Computed values

La2ScTe in Cmme / PET-MAD-S 1.6 (machine-learned potential) / V/N 33.7 Å3/atom
B19 IrW in Pmma, #51, uniaxially strained by +2.4% along [001] / GGA-PBEsol / V/N 14.9 Å3/atom; vs observed: unstrained IrW (Pmma): volume = 14.78 Å³/atom (diffraction)
MoRh6Sn in P4/mmm, -1% biaxial strain in the (001) plane / GGA-PBEsol / V/N 14.3 Å3/atom
ordered Mg0.5Hg0.25Zn0.25Se0.75S0.25 in Cm, #8, at 3 gigapascals / r²SCAN / V/N 23.9 Å3/atom